Simulation summary

## Li₂Mg₂Hg₃Al₂S₉ (Cm), phosphorus substituting for sulfur
the study of a defect (r2SCAN+rVV10, along one configuration coordinate) results
room-temperature width of the acceptor's emission band: 0.35 eV
defect's Huang-Rhys factor: 11.8

## Li₅Zn₂N₃ (R3m)
r²SCAN results
energy of formation: -0.4 eV/atom

## Cu₂V₄O₉ (C2/c)
r2SCAN+U results
density: 5.22 g/cm³
energy above competing phases: 45 meV/atom

## Cu₂TiMo₃Se₈ (R3̄m)
r2SCAN+rVV10 results
shear modulus: 44 GPa
Young's modulus: 112 GPa

## Tl₂Te (P6₃/mmc)
HSE06 results
computed band gap: 0.0 eV

## InGaS₃ (Cmc2₁)
r2SCAN+rVV10 results
net moment: 0.0 μB/atom

## K₁₂OS₅ (P6̄2m)
r2SCAN+rVV10 results
energy of formation: -1.2 eV/atom

## Lu₃Pd (Pnma), (011)-oriented surface
r2SCAN+rVV10 results
work function: 3.4 eV

## zinc-blende BeSe, arsenic substituting for selenium
the study of a defect (r2SCAN+rVV10, against HSE06's band edges, with one trapped carrier's self-interaction removed) results
defect's formation energy in mid-gap, under the growth that favours it: 0.48 eV

## Ruddlesden-Popper Ba₃Zr₂S₇ (P4₂/mnm)
HSE06 results
computed band gap: 1.6 eV
experiment: band gap 1.28 eV (single crystal, 295 K, photoluminescence peak)

## IrPS (P213)
HSE06 results
energy of formation: -1.0 eV/atom

## Ag₇Zn₁₆In₂Al₇Te₃₂ (Cm), spin polarization neglected
HSEsol results
energy of formation: -0.5 eV/atom

## BaZnS₂ (P3₁21)
HSE06 results
computed band gap: 3.9 eV

## Sc₂Fe₃Al (P6₃/mmc), (112̄0)-oriented surface
r²SCAN results
work function: 3.8 eV

## Pd2Pt4Au3 (Immm)
r²SCAN results
energy of formation: 0.0 eV/atom

## Ba₃MgIr₂ (Fd3̄m)
r2SCAN+rVV10 results
density: 8.31 g/cm³
cohesive energy: 3.96 eV/atom
states at Fermi level: 0.546 per eV per atom